{"compound": "LiNbO3", "space_group": "R3m", "lab value": "LiNbO3 (R3c): Poisson's ratio = 0.25", "method": "DFT-PBEsol", "c33 [GPa]": 200.0, "c44 [GPa]": 12.84, "VRH Poisson's ratio": 0.392}
{"compound": "KLiNb2S6", "space_group": "R3", "method": "DFT-PBEsol", "remark": "without LO-TO splitting", "highest-frequency Γ mode without LO–TO splitting [cm^-1]": 408}
{"compound": "Y2CuAgSe4", "space_group": "Pm", "system": "+2.4% biaxial strain in the (001) plane, other dimensions held", "method": "MACE-MPA-0 (machine-learned potential)", "strain energy [meV per atom]": 11.23, "mean in-plane stress σ_∥ (positive = tensile) [GPa]": 2.777}
{"compound": "Y2Ni4AlSi3", "space_group": "P-4m2, tetragonal", "method": "RPA@r2SCAN", "remark": "doubtful: it includes the strain energy of another functional's geometry", "formation energy from the elements [eV/atom]": -0.78}
{"compound": "CH6N4O4", "space_group": "P21/c", "system": "at 8 GPa", "lab value": "CH6N4O4 (P21/c) at ambient pressure: volume = 9.09 Å³/atom (296 K, diffraction)", "method": "HSE06+D3", "mean atomic volume [Å3/atom]": 7.1}
{"compound": "In3BN2P2", "space_group": "P3m1, trigonal", "system": "at 1.5 GPa", "method": "PET-OMAD-S (machine-learned potential)", "mean atomic volume [Å3/atom]": 16.6}
{"compound": "CaFeAs2O6", "space_group": "R3, rhombohedral", "method": "HSE06+BSE", "lowest direct exciton binding energy [eV]": 0.786, "first bright exciton energy E_X [eV]": 1.166}
{"compound": "Co8Pt", "space_group": "I4/mmm, tetragonal", "method": "TM", "DOS near E_F (about ±0.2 eV) [states/eV per atom]": 0.999, "spin polarization near the Fermi level [%]": -70.15, "largest local spin magnetic moment μ_spin [μ_B]": 1.786}
{"compound": "TiCrP8", "space_group": "C2, monoclinic", "method": "DFT (LDA)", "calculated band gap [eV]": 0.00}
{"compound": "SrIrNi", "space_group": "Imma, orthorhombic", "method": "DFT-PBEsol", "lowest zone-center optical phonon frequency (negative if imaginary) [cm^-1]": 76.90}
{"compound": "Cd2Hg2S3Se", "space_group": "Pm", "method": "DFT-r2SCAN", "mean atomic volume [Å3/atom]": 26.6}
{"compound": "SrSnO3", "space_group": "Imma", "lab value": "SrSnO3 (orthorhombic, Pnma): optical gap = 3.88 eV (powder, UV-Vis reflectance)", "method": "GLLB-SC", "calculated band gap [eV]": 4.02}
{"compound": "La2Ni4AlSi3", "space_group": "P-4m2, tetragonal", "method": "DFT-HSE06", "calculated band gap [eV]": 0.00}
{"compound": "AuIn2", "space_group": "Fm-3m", "system": "+0.75% uniaxial strain along [111]", "method": "SCAN+rVV10", "DOS near E_F (about ±0.2 eV) [states/eV per atom]": 0.282, "average electron speed at the Fermi level [10⁵ m/s]": 12.76, "strain energy [meV per atom]": -1.217, "uniaxial stress σ (positive in tension) [GPa]": -0.664}
{"compound": "K2CeAg2S4", "space_group": "C2/m, monoclinic", "system": "-4.5% uniaxial strain along [001]", "method": "DFT-PBEsol", "orientationally averaged effective hole mass (harmonic average) [m0]": 1.000, "strain energy [meV per atom]": 8.045, "uniaxial stress σ (positive in tension) [GPa]": -2.301}
{"compound": "LiCuIn2Se2S2", "space_group": "C2, monoclinic", "method": "PBEsol+D3", "formation energy from the elements [eV/atom]": -0.75}
{"compound": "CaCu4In", "space_group": "F-43m", "system": "+1% biaxial strain in the (110) plane", "method": "WC", "calculated band gap [eV]": 0.00}
{"compound": "HgZn4S2Se3", "space_group": "R3m", "method": "SevenNet-l3i5 (machine-learned potential)", "c44 [GPa]": 17.00, "VRH Poisson's ratio": 0.348, "longitudinal wave speed c_L in a polycrystal [km/s]": 3.978, "isotropic aggregate V_S [km/s]": 1.922, "θ_D^el [K]": 224.3}
{"compound": "HfMn3Li8", "space_group": "P3m1, trigonal", "method": "MACE-MPA-0 (machine-learned potential)", "remark": "not the ground state", "c44 [GPa]": 8.74, "VRH Poisson's ratio": 0.361, "longitudinal wave speed c_L in a polycrystal [km/s]": 4.063, "isotropic aggregate V_S [km/s]": 1.892, "θ_D^el [K]": 252.2}
{"compound": "ScBiS3", "space_group": "P21/m", "method": "DFT-PBEsol", "mean atomic volume [Å3/atom]": 24.8}
{"compound": "cubic BaFeO3", "space_group": "Pm-3m", "lab value": "BaFeO3 (R3m): volume = 13.08 Å³/atom (293 K, diffraction)", "method": "optPBE-vdW", "mean atomic volume [Å3/atom]": 12.4}
{"compound": "Sc4AsS4", "space_group": "C2/m", "method": "r2SCAN+D3(BJ)-ATM", "mean atomic volume [Å3/atom]": 20.1}
{"compound": "ordered CrS1.5Se0.5", "space_group": "P3m1, trigonal", "method": "PET-OMat-S+D3(BJ) (machine-learned potential)", "mean atomic volume [Å3/atom]": 16.0}
{"compound": "BN", "space_group": "Fmm2, orthorhombic", "system": "+3% shear strain between [100] and [010]", "lab value": "unstrained BN (hexagonal, P63/mmc): band gap = 5.9 eV (direct)", "method": "N12-SX", "calculated band gap [eV]": 4.75}
{"compound": "BaAu2HfSe4", "space_group": "I222, orthorhombic", "method": "DFT-r2SCAN", "remark": "without LO-TO splitting", "highest-frequency Γ mode without LO–TO splitting [cm^-1]": 235}
{"compound": "Mg2Sc3GaO8", "space_group": "R-3m", "method": "optPBE-vdW", "remark": "doubtful: it includes the strain energy of another functional's geometry", "formation energy from the elements [eV/atom]": -3.22}
{"compound": "FeSi5", "space_group": "I4/mcm", "method": "DFT-PBEsol", "formation energy from the elements [eV/atom]": -0.09}
{"compound": "HfVCoSi2", "space_group": "I-4m2, tetragonal", "method": "MACE-MPA-0 (machine-learned potential)", "formation energy from the elements [eV/atom]": -0.09}
{"compound": "Ga2TaSbO8", "space_group": "Cmmm, orthorhombic", "system": "at 9 GPa", "method": "DFT-r2SCAN", "mean atomic volume [Å3/atom]": 10.5}
{"compound": "MnZr3O", "space_group": "Cmcm, orthorhombic", "method": "DFT-PBEsol", "lowest zone-center optical phonon frequency (negative if imaginary) [cm^-1]": 108.2}
{"compound": "MoAu4", "space_group": "I4/m, tetragonal", "method": "DFT-PBEsol", "mean atomic volume [Å3/atom]": 16.6}
{"compound": "HgCr2O4", "space_group": "I41/amd, tetragonal", "lab value": "HgCr2O4 (Fd-3m): ordered moment = 1.74 μB (for Cr, assuming a single magnetic phase, at a low temperature, by neutron diffraction, on a polycrystal)", "method": "DFT (LDA)", "largest local spin magnetic moment μ_spin [μ_B]": 2.955}